First-principles data

Ga4ZnTaHfGe in Pmm2 | r2SCAN meta-GGA | density: 10.03 g cm⁻³ | energy relative to competing phases: 27 meV/atom | atomization energy per atom: 4.16 eV/atom | DOS(EF): 0.13 per eV per atom
LiY3MgAs4 in P2/m, (10-2) surface | r2SCAN+rVV10 | surface energy γ: 0.90 J m-2
Zr4N3H in Pm-3m | r2SCAN meta-GGA | logarithmic average phonon frequency ω_log in r2SCAN: 27.8 meV | London magnetic penetration depth of the defect-free crystal: 59 nm | ξ_clean (r²SCAN): 31 nm | superconducting gap variation over the Fermi surface (r2SCAN): 29 % | r2SCAN product λ⟨ω²⟩ of EPC constant and mean square phonon frequency: 1212 meV²
BaCd4S5 (barium cadmium sulfide) in P-4m2, wavelength: 355, thickness: 2000, diameter: 80, bias: 5, gap: HSE06, bands: semilocal | a photodiode's simulation (drift-diffusion, with HSE06's gap and AMSET on r2SCAN's bands) | photodiode 3 dB bandwidth: 5.32 GHz | QE (λ = 355 nm): 100 % | efficiency-bandwidth product: 5.32 GHz | saturation current density J_sat: 417.5 A/cm²
YCI in C2/m | r2SCAN+D4 | shear elastic modulus: 14 GPa
Cd2ScLaLi2Sb4 in P-3m1 | DFT (PBEsol) | V/N: 25.8 Å³/atom
tantalum(IV) carbide (TaC) in P63/mmc | r2SCAN+rVV10, from the optical spectrum | plasma frequency of the conduction electrons: 3.97 eV [measured: TaC (Fm-3m): plasma energy 7.9 eV (fit to optical phase data)]
Sr2Rh5B4 in Cmmm | DFT (PBEsol) | E_form: -0.36 eV/atom